| Crystal | Space group | Case | Functional | Remark | Result | experiment |
|---|---|---|---|---|---|---|
| Cd4SeSTe2 | Pm | - | DFT-r2SCAN | - | cell parameter a 7.271 Å; unit-cell edge length b 4.441 Å; c-axis length 7.696 Å; calculated density 5.452 g/cm^3; mean nearest-neighbour distance 2.652 Å; conventional unit-cell parameter β 90.02 degrees | - |
| In2GaP3 | P3m1 | - | DFT-PBEsol | - | ΔEf -0.2 eV per atom | - |
| rock-salt indium(III) nitride | - | under uniaxial strain of -0.8% in the [001] direction | DFT-PBEsol | without LO-TO splitting | highest Γ-point phonon frequency 309 cm^-1 | InN (F-43m): highest zone-centre phonon 457 cm⁻¹ (film, Raman scattering) |
| cubic perovskite CaSnO3 | Pm-3m | - | HSE06@PBE | - | calculated direct band gap 4.056 eV | - |
| Sr2AsF | P4/mmm | - | DFT-r2SCAN | - | average volume per atom 26 Å³ per atom | - |
| GeSSe | P3m1 | - | DFT (LDA) | - | min. optical phonon freq. at Γ (imag. as negative) 139.5 cm^-1 | - |
| TiAg | Pm-3m | - | DFT-PBE | - | density of electronic states g(E) within roughly 0.2 eV on either side of the Fermi level 0.898 states/eV per atom; average Fermi velocity 3.014 10⁵ m/s; near-EF spin polarization 6.01 %; largest local magnetic moment (spin contribution) 0.613 Bohr magnetons | - |
| Pb4SnS3Te2 | I4mm | under uniaxial strain of +1% in the [110] direction | DFT (LDA) | - | average volume per atom 28 Å³ per atom | - |